Computed values

Compound & Symmetry & System & Method & Remark & Cell volume per atom [Å^3/atom] & lab value \\
\hline
Sc2AlN3 & Immm & -1.5% biaxial strain in the (001) plane & r2SCAN+rVV10 & - & 10.2 & - \\
cubic dirubidium hexafluoromanganate & - & - & MACE-MPA-0 (machine-learned potential) & - & 18.5 & volume 16.64 Å³/atom (diffraction) \\
B2 CuSc & - & - & optB86b-vdW & - & 16.9 & volume 17.26 Å³/atom (diffraction) \\
HfTiO$_4$ (hafnium titanate) & I$\bar{4}$m2 & at a pressure of 12 GPa & PET-OMAD-S (machine-learned potential) & - & 11.8 & - \\
β-brass (CuZn) & Pm$\bar{3}$m & - & vdW-DF-cx & - & 12.3 & volume 12.77 Å³/atom (diffraction) \\
In2Fe2CSe & P4mm & +1.6% biaxial strain in the (001) plane & PET-OMat-S (machine-learned potential) & - & 18.5 & - \\
CNNbTa & P$\bar{6}$ & biaxially strained by -0.75% in the (11$\bar{2}$0) plane & MACE-MPA-0 (machine-learned potential) & - & 11.7 & - \\
IrPtSi$_4$Ti$_2$ & Pm & biaxially strained by +1.5% in the (100) plane & SCAN & - & 14.2 & - \\
PbSeTeZn & R3m & - & vdW-DF & - & 32.4 & - \\
TiSi (titanium monosilicide) & F$\bar{4}$3m & - & DFT-PBEsol & - & 23.4 & - \\
C$_4$Mo$_3$Nb$_3$ & P4mm & at a pressure of 5 GPa & DFT-r2SCAN & - & 12.1 & - \\
CuRh & R$\bar{3}$m & - & DFT-PBE & - & 13.2 & - \\
Ba$_2$O$_9$SrTi$_3$ & P3m1 & biaxially strained by -1.5% in the (001) plane & MACE-MPA-0 (machine-learned potential) & doubtful: the cells may differ in a second way, such as a distortion that only some of them made, so their differences needn't come from the stated change & 12.8 & - \\
Cd$_2$Hg$_5$Te$_7$ & R3m & - & PET-MAD-S 1.6 (machine-learned potential) & - & 35.4 & - \\
Be5Fe2Al4 & C2/m & - & PET-OMat-S (machine-learned potential) & - & 11.3 & - \\
Co2CuAl & P4/mmm & - & DFT-PBEsol & - & 11.1 & - \\
nevskite (BiSe) & P-3m1 & -0.8% biaxial strain in the (0001) plane & DFT (LDA) & - & 28.0 & unstrained BiSe (Fm-3m): volume 26.87 Å³/atom (diffraction) \\
stishovite (silicon(IV) oxide) & - & - & AM05 & - & 7.9 & volume 7.77 Å³/atom (300 K, diffraction) \\
Ba$_2$LaNbO$_6$ & C2/m & biaxially strained by -2.4% in the (001) plane & DFT-PBE & - & 16.2 & unstrained Ba2LaNbO6 (C2/m): volume 15.61 Å³/atom (300 K, diffraction) \\
Pb2BiTaO6 & P4/mmm & at 6 GPa & DFT-PBE & - & 14.9 & - \\
GeSe$_4$Sn & I$\bar{4}$ & biaxially strained by +1.5% in the (001) plane & WC & doubtful: it relaxed to a cell whose proportions differ from the given one's by over 8% & 28.7 & - \\
Ba3ZrSn2O9 & P4/mmm & - & rigid-ion Morse (force field) & - & 14.3 & - \\
Ag$_4$Sc & I4/m & at a pressure of 4 GPa & PET-OMat-S (machine-learned potential) & - & 17.5 & Ag4Sc (I4/m) at ambient pressure: volume 17.58 Å³/atom (diffraction) \\
Si$_6$TiV$_2$ & C222 & - & PET-OMAD-S (machine-learned potential) & - & 12.9 & - \\
C$_2$SiTi & P6$_3$mc & at a pressure of 4 GPa & CHGNet 0.3.0 (machine-learned potential) & - & 11.3 & - \\
Cd$_3$Se$_4$Zn & Pm & - & PET-OMAD-S+D3(BJ) (machine-learned potential) & - & 25.8 & - \\
CuCdGaO3 & P3m1 & at 12 GPa & AM05+U & - & 10.2 & - \\
LaLu3S4 & Pm-3m & - & SevenNet-0 (machine-learned potential) & - & 21.0 & - \\
AlCo$_2$Ni & Pmmm & - & PET-OMat-S (machine-learned potential) & - & 11.4 & - \\
rhombohedral AlBiO$_3$ & - & - & AM05 & - & 11.0 & - \\
MgS (magnesium monosulfide) & F$\bar{4}$3m & - & DFT-PBE & - & 23.7 & MgS (Fm-3m): volume 17.61 Å³/atom (diffraction) \\
Ni$_3$PtSi$_4$ & Cmc2$_1$ & ε_[010] = -0.8%, uniaxial & DFT-PBE & - & 13.0 & - \\